DFT results

crystal & symmetry & case & theory & remark & result & experimental value \\
\hline
S4 Se4 Sn3 Zr1 & P3m1 & ε$_{biax}$ = +1.2% in the (0001) plane & optB86b-vdW & doubtful: the gap is so narrow that the bands may be inverted & effective mass of electrons 0.48 m₀ & - \\
shandite Ni$_3$Sn$_2$S$_2$ & - & 15 GPa & LAK & - & density of states within about 0.2 eV of the Fermi energy 0.349 states/eV per atom & - \\
MnP-type NiSi & Pnma & -1% biaxial strain in the (001) plane & PBEsol & - & density of states within about 0.2 eV of the Fermi energy 0.298 states/eV per atom & - \\
Lu1 Ni9 Si4 & I4/mcm & - & PBE & - & total magnetic moment per atom 0.00 μB per atom & - \\
8H-SiC & - & biaxially strained by +3% in the (10$\bar{1}$0) plane, cell otherwise fixed & GFN1-xTB (tight binding) & - & orientationally averaged effective hole mass (harmonic average) 0.912 m₀; strain energy E$_s$ 30.20 meV per atom; average in-plane normal stress (+ tensile, − compressive) 13.43 GPa & unstrained SiC (4H, P63mc): hole mass 1 m_e (density-of-states) \\
Hg3 S2 Te1 & C2 & P1 chemical order, 27% hetero-pairs & MACE-MPA-0+D3(BJ) (machine-learned potential) & - & total energy minus that of the C2 configuration in which 27% of pairs are unlike 0.000 meV per atom & - \\
Cr1 F12 Ir1 K6 & R$\bar{3}$m & - & PET-OMat-S+D3(BJ) (machine-learned potential) & - & average volume per atom 17.5 Å³ per atom & - \\
Mo3 Ta1 & P4/mmm & - & r2SCAN & - & density of states within about 0.2 eV of the Fermi energy 0.445 states/eV per atom & - \\
InAlO3 & Cm & -2% biaxial strain in the (001) plane & PBEsol & - & average volume per atom 10.8 Å³ per atom & - \\
BeSiCS & - & sheet & HSE06 & doubtful & valence band maximum below the vacuum level 5.40 eV & - \\
Ge2 O6 Sc1 Ta1 & Fm$\bar{3}$m & 4 GPa & PBE & - & average volume per atom 12.7 Å³ per atom & - \\
C15 ZrZn$_2$ & - & - & r2SCAN & - & density of states within about 0.2 eV of the Fermi energy 1.242 states/eV per atom; melting point 1375 K & melting point 1453 K (quoted from phase-diagram compilations) \\
Al1 O3 Y1 & R3m & - & r2SCAN & - & orientationally averaged effective hole mass (harmonic average) 0.825 m₀ & - \\
antiperovskite Na$_3$OCl & - & - & PBE0 & - & calculated minimum vertical band gap 4.441 eV & - \\
Ba2SrTi3O9 & Pm & +1.6% biaxial strain in the (001) plane & PBE & doubtful & orientationally averaged effective hole mass (harmonic average) 1.259 m₀ & - \\
Cd1 Li1 O4 P1 & I$\bar{4}$ & ε$_{biax}$ = -1.6% in the (110) plane & PBE & - & average volume per atom 13.6 Å³ per atom & unstrained Cd1 Li1 O4 P1 (Pna21): volume 11.54 Å³/atom (diffraction) \\